Simulation summary

As2 N2 Zn4 Zr1 (P4/mmm); DFT (PBEsol); crystallographic density Dx: 6.482 g/cc; average distance from each atom to its closest neighbor: 2.197 Å; lattice parameter along the a axis: 3.890 Å; unit-cell parameter c: 8.983 Å; mean distance d_avg of the 4 nearest atoms from the N site: 2.047 Å
C5 Si2 Sn1 (P3m1); DFT (PBE); crystallographic density Dx: 4.396 g/cc; average distance from each atom to its closest neighbor: 1.751 Å; lattice parameter along the a axis: 3.109 Å; unit-cell parameter c: 10.60 Å; mean distance d_avg of the 4 nearest atoms from the C site: 1.868 Å
lead scandium niobate (Pmm2); DFT (PBEsol); crystallographic density Dx: 7.894 g/cc; average distance from each atom to its closest neighbor: 2.036 Å; lattice parameter along the a axis: 3.999 Å; b: 8.056 Å; unit-cell parameter c: 4.233 Å; mean distance d_avg of the 6 nearest atoms from the Pb site: 2.613 Å
Ga2 Li3 (R-3m); DFT (PBE); crystallographic density Dx: 3.438 g/cc; average distance from each atom to its closest neighbor: 2.685 Å; lattice parameter along the a axis: 4.393 Å; unit-cell parameter c: 13.89 Å; mean distance d_avg of the 14 nearest atoms from the Ga site: 2.895 Å [experimental value: a = 4.367, c = 13.896 Å (diffraction)]